[PBEsol+SOC] trigonal Mg1 Pd3 Pt2 (P-3m1), lattice fixed to that of MgPd3Ag2: electronic DOS in a window of about ±0.2 eV centered on the Fermi energy = 0.978 states/eV per atom
[r2SCAN] tetragonal Nb2 Ni2 Y1 (I4/mmm): atomic volume = 17.8 A^3/atom
[PBEsol+D3(BJ)+SOC] MgTe (R-3m), +1% biaxial strain in the (0001) plane: theoretical minimum direct band gap = 1.791 eV [experiment: unstrained MgTe (F-43m): band gap = 3.5 eV (quoted in the Experimental column of Table 1)]
[PBEsol] LiTaN2 (I-42d): shear modulus (VRH average) = 43.34 GPa, polycrystalline Young's modulus (Hill) = 109.8 GPa, stiffness matrix element C11 = 109.0 GPa, stiffness matrix element C12 = 42.28 GPa, stiffness matrix element C13 = 71.03 GPa